Calculated properties

DFT-PBEsol predicts that In2GaS [Cmcm] ((010) in-plane biaxial strain of -2%) (remark: doubtful) has a ΔE vs. the undeformed cell of 5.587 meV per atom. DFT (r2SCAN) predicts that SrPb2Te3 [P-3m1] has a C13 of 30.13 GPa, a C33 of 60.13 GPa, a C44 of 35.85 GPa, a VRH Poisson's ratio of 0.251, a polycrystalline P-wave velocity of 3.233 km/s and a polycrystalline transverse sound velocity of 1.863 km/s. DFT (r2SCAN) predicts that InS (indium(II) sulfide) [I4/mmm] (under an applied pressure of 0.5 GPa) has an atomic volume of 22 A^3/atom. In experiments on InS (Pnnm) at ambient pressure, the volume is 23.29 Å³/atom (diffraction). LAK predicts that Sc3Ru4Sb [R-3m] has a theoretical electronic band gap of 0.0 eV.